DD-r²SCANH run on MgCrGaS4 in Imma finished: calculated maximum gap around the Fermi energy = 2.051 eV, calculated HOMO-LUMO energy gap ΔE_HL = 2.051 eV, largest on-site spin moment = 2.945 Bohr magnetons
HSE run on Ag2CdSiS4 in Pmn21, W substituting for Cd, 1 in 4 finished: calculated maximum gap around the Fermi energy = 0.811 eV, calculated HOMO-LUMO energy gap ΔE_HL = 0.553 eV, M_tot per cell = 2 Bohr magnetons, largest on-site spin moment = 1.053 Bohr magnetons; vs experiment: undoped Ag2CdSiS4 (Pmn21): band gap = 2.56 eV (powder, diffuse reflectance)
GGA-PBEsol run on MgHg₂S₃ in Cmc2₁, substitutional Br on the S site (next to 3 Hg and 1 Mg), 1 of 18 replaced finished: calculated maximum gap around the Fermi energy = 0.714 eV, calculated HOMO-LUMO energy gap ΔE_HL = 0.000 eV
HSE run on MgGa₂SnN₄ in Pm finished: calculated maximum gap around the Fermi energy = 2.158 eV, calculated HOMO-LUMO energy gap ΔE_HL = 2.158 eV
HSE run on MgGeAs₂ in I4̄2d, substitutional Ru on the Mg site, 1 of 10 replaced finished: calculated maximum gap around the Fermi energy = 0.749 eV, calculated HOMO-LUMO energy gap ΔE_HL = 0.000 eV
GGA-PBEsol run on Ga₃AlP₃As in Pm, neutral Ga antisite on the P site (next to 2 Al and 2 Ga), supercell of 32 atoms finished: calculated maximum gap around the Fermi energy = 0.593 eV, calculated HOMO-LUMO energy gap ΔE_HL = 0.000 eV
HSE run on LaZr₂NbO₈ in I4̄, neutral Nb antisite on the Zr site (4-fold site), supercell of 24 atoms finished: calculated maximum gap around the Fermi energy = 3.506 eV, calculated HOMO-LUMO energy gap ΔE_HL = 0.652 eV, M_tot per cell = 1 Bohr magnetons, largest on-site spin moment = 0.367 Bohr magnetons
r²SCAN run on HfSnO₄ in Cmmm, neutral O interstitial, supercell of 48 atoms finished: calculated maximum gap around the Fermi energy = 3.246 eV, calculated HOMO-LUMO energy gap ΔE_HL = 3.246 eV
HSE run on Mo3VS6Se2 in P-6m2 finished: calculated maximum gap around the Fermi energy = 0.806 eV, calculated HOMO-LUMO energy gap ΔE_HL = 0.806 eV, largest on-site spin moment = 1.179 Bohr magnetons
HSE run on t-HfO₂, substitutional Rh on the Hf site, 1 of 8 replaced finished: calculated maximum gap around the Fermi energy = 2.502 eV, calculated HOMO-LUMO energy gap ΔE_HL = 2.502 eV, M_tot per cell = 1 Bohr magnetons, largest on-site spin moment = 0.728 Bohr magnetons; vs experiment: HfO2 (phase not stated): band gap = 6.0 eV (gate dielectric)
r²SCAN run on chalcopyrite AgGaSe₂ in I4̄2d, substitutional Hg on the Ag site, doped with 10% mercury finished: calculated maximum gap around the Fermi energy = 0.616 eV, calculated HOMO-LUMO energy gap ΔE_HL = 0.000 eV; vs experiment: undoped AgGaSe2 (I-42d): band gap = 1.83 eV
LC-ωPBE run on In₅GaP₂As₄ in P3m1, neutral As vacancy defect (site 2 of 4), supercell of 48 atoms finished: calculated maximum gap around the Fermi energy = 2.664 eV, calculated HOMO-LUMO energy gap ΔE_HL = 2.664 eV, M_tot per cell = 1 Bohr magnetons, largest on-site spin moment = 0.088 Bohr magnetons
r²SCAN+rVV10 run on Rb₂FeI₄ in P2₁ finished: calculated maximum gap around the Fermi energy = 0.880 eV, calculated HOMO-LUMO energy gap ΔE_HL = 0.860 eV
revM11 run on ZrGeO₄ in C2/c, substitutional Ag on the Zr site, 1 of 4 replaced (remark: doubtful) finished: calculated maximum gap around the Fermi energy = 5.778 eV
GGA-PBEsol run on K₂ZnTe₂ in C2/c, neutral K interstitial, supercell of 30 atoms finished: calculated maximum gap around the Fermi energy = 1.926 eV, calculated HOMO-LUMO energy gap ΔE_HL = 0.000 eV; vs experiment: undoped K2ZnTe2 (Ibam): band gap = 3.0 eV (powder, optical)
HSE06+D3(BJ) run on WMoSe₃Te in P3̄m1 finished: calculated maximum gap around the Fermi energy = 1.156 eV, calculated HOMO-LUMO energy gap ΔE_HL = 1.156 eV